Calculated properties

PBEsol gives ZrHfN2 (P-6m2) a crystal density of 10.66 g/cc, a mean nearest-neighbour (NN) spacing of 2.260 Å, a lattice constant a of 3.145 Å, a c-axis length of 5.416 Å and a mean bond length between the Hf site and its 6 nearest neighbours of 2.255 Å.
PBEsol predicts that Cu3OI (Pm-3m) has a DOS within ~0.2 eV of E_F of 0.314 states/eV per atom, a C11 of 103.0 GPa, a C12 of 104.8 GPa, a C44 of 2.94 GPa, a Hill shear modulus of 8.39 GPa and a Young's modulus (Voigt–Reuss–Hill average) of 24.52 GPa.
Measurements on ZnSe (P63mc) find a volume of 22.39 Å³/atom (diffraction). LDA gives wurtzite ZnSe (P6_3mc, hexagonal) a cell volume per atom of 21 Å³/atom.
Experimentally, CdS (P63mc) has a shear modulus of 15 GPa, a Young's modulus of 45 GPa, a Poisson's ratio of 0.364 (isotropic average of measured elastic constants) and a longitudinal speed of sound of 4.5 km/s (single crystal, 300 K, piezoelectrically active mode). PBEsol gives zinc-blende CdS (F-43m, cubic) a Hill shear modulus of 17.51 GPa, a Young's modulus (Voigt–Reuss–Hill average) of 47.95 GPa, an energy difference ΔE with respect to the wurtzite phase of 1.48 meV per atom, a Voigt-Reuss-Hill Poisson ratio ν_VRH of 0.369 and an isotropic aggregate V_P of 4.185 km s⁻¹.
WC gives Ga2 Zn3 (R-3m, rhombohedral) a DOS within ~0.2 eV of E_F of 0.356 states/eV per atom.
r²SCAN predicts that VB2 (R-3m) (remark: doubtful) has a directionally averaged bare plasma frequency of 1.904 eV, a free-carrier plasma energy in the c direction of 1.973 eV and a ρλ figure of merit for c-axis transport of 46.36 10⁻¹⁶ Ω m².
In the lab, ZnS (phase not stated) shows a hole mobility of 10 cm²/(V s) (single crystal, 300 K). In the lab, ZnS (wurtzite, P63mc) shows an electron mobility of 165 cm²/(V s) (along c, drift mobility). In the lab, ZnS (zincblende, F-43m) shows an electron mobility of 0.014 m²/(V s) (293 K). In the lab, ZnS (α, wurtzite, P63mc) shows an electron mobility of 165 cm²/(V s) (in the basal plane). PBEsol on HSE06 bands + spin-orbit coupling predicts that wurtzite ZnS has an isotropically averaged electron mobility μ_e at room temperature of 455.9 cm²/Vs, a basal-plane electron mobility at room temperature of 449.2 cm²/Vs, an electron mobility along the c axis at room temperature of 469.5 cm²/Vs, a longitudinal electron mobility (parallel to stress, 300 K) of 469.5 cm²/Vs, a mean transverse electron mobility (⊥ to the loading axis, 300 K) of 449.2 cm²/Vs and a hole mobility at room temperature averaged over x, y and z of 40.90 cm²/Vs.
r²SCAN+D3(BJ) gives Al1 Nb1 Rh1 Ru1 (P4mm, tetragonal) a ΔH_f of -0.7 eV/atom.
Experimentally, V (Im-3m) at ambient pressure has a volume of 13.85 Å³/atom (diffraction). PET-OMAD-S (machine-learned potential) gives V (Im-3m) (at 6 GPa) a cell volume per atom of 12 Å³/atom.
When NbN (δ, cubic, Fm-3m) at ambient pressure is measured, the band gap is 0 eV (a metal, no gap). AM05 predicts that WC-type NbN (at a pressure of 1.5 GPa) has a computed bandgap energy of 0.0 eV.
r²SCAN predicts that V1 Zr1 (Pm-3m, cubic) (remark: doubtful: it includes the strain energy of another functional's geometry) has an enthalpy of mixing ΔH_mix with respect to pure Im-3m vanadium and Im-3m zirconium of -7.503 meV per atom.
Measurements on Li2O (Fm-3m) at ambient pressure find a volume of 8.26 Å³/atom (diffraction). PBEsol predicts that alpha-Li2O (at a pressure of 3 GPa) has a cell volume per atom of 8 Å³/atom.
LDA predicts that β-NaN3 (at a pressure of 10 GPa) has a computed bandgap energy of 3.3 eV.
PBE gives AlB2-type YB2 (P6/mmm, hexagonal) a lowest Γ-point phonon frequency excluding acoustic modes (imaginary reported as negative) of 346.9 cm^-1.
Measurements on unstrained CaS (Fm-3m) find a volume of 23.03 Å³/atom (diffraction). PET-OMat-S (machine-learned potential) predicts that rock-salt CaS (Fm-3m) (-0.8% biaxial strain in the (111) plane) has a cell volume per atom of 23 Å³/atom.
rev-vdW-DF2 predicts that α-Ta2C (P-3m1, trigonal) has a lowest Γ-point phonon frequency excluding acoustic modes (imaginary reported as negative) of 126.2 cm^-1.
SevenNet-0 (machine-learned potential) gives Bi2 La3 Sr1 (Immm, orthorhombic) a cell volume per atom of 36 Å³/atom.
In the lab, TaC (Fm-3m) shows a volume of 11.04 Å³/atom (diffraction). PBE gives rock-salt TaC (Fm-3m) a cell volume per atom of 11 Å³/atom.
PBE predicts that Al1 Ba1 Ge1 H1 (P3m1, trigonal) (+1.6% strain along the [0001] axis, no transverse cell relaxation) has a computed bandgap energy of 0.8 eV.
PET-OMAD-S (machine-learned potential) gives Ca1 Co2 Ge2 (I4/mmm, tetragonal) a C44 of 67.05 GPa, a Voigt-Reuss-Hill Poisson ratio ν_VRH of 0.251, an isotropic aggregate V_P of 5.411 km s⁻¹, a transverse sound velocity v_t of the polycrystalline aggregate of 3.121 km s⁻¹ and a Debye characteristic temperature from elastic data of 412.9 K.
Experiment gives ZnGeAs2 (I-42d) a volume of 22.40 Å³/atom (diffraction). LDA gives chalcopyrite ZnGeAs2 (I-42d) a cell volume per atom of 22 Å³/atom.
PBEsol gives Hf1 N2 Ti1 (P4/nmm, tetragonal) (remark: without LO-TO splitting) a top zone-centre optical mode of 632 cm^-1.
When unstrained Sn (α, Fd-3m) is measured, the band gap is 0.0 eV (300 K). r²SCAN predicts that α-Sn (+2% strain along the [111] axis, no transverse cell relaxation) has a computed bandgap energy of 0.0 eV.
GW (G0W0 from PBE) predicts that antifluorite Rb2Se (Fm-3m, cubic) has a computed direct gap E_g,dir of 3.617 eV.